First-principles data

When trigonal BaSrZn6In in P3m1, No. 156 is calculated with r²SCAN, the density is 6.117 g/cm³, the mean distance to the nearest neighbour is 2.786 Å, the lattice constant a is 6.066 Å, the lattice constant c is 6.236 Å, the mean distance from Sr to its 18 nearest neighbours is 3.529 Å and the mean distance from Ba to its 18 nearest neighbours is 3.540 Å. We ran HSE06 on the (10-11) facet of trigonal sodium bismuthide in P-3c1, No. 165 (thickness t = 10.3 Å) and found that its computed smallest direct gap is 0.401 eV. Experiment gives Na3Bi (monolayer (single triple layer), (001) oriented, P63/mmc) a band gap of 0.44 eV (monolayer, film, 5 K, scanning tunnelling spectroscopy).